Simulation summary

crystal, symmetry, system, functional, mean atomic volume [A^3/atom], observed
Hf3ZrC2, Pm, -, r2SCAN, 17, -
FeCoAl, P63/mmc, -, MACE-MPA-0 (machine-learned potential), 12, -
Pd2PSb2Cl, P21, -, PET-OMat-S (machine-learned potential), 21, -
Zr4CrCN4, I4mm, -, PBEsol, 12, -
ZnWSe4, Pnc2, -, PET-OMAD-S (machine-learned potential), 21, -
MnI3, P63/mcm, spins parallel, rev-vdW-DF2, 33, -
Sc4PTeSeS, P2/m, -, PBEsol, 20, -
MnP-type PdSn, -, +1.6% uniaxial strain along [010], PBEsol, 19, unstrained PdSn (Pnma): volume 18.74 Å³/atom (diffraction)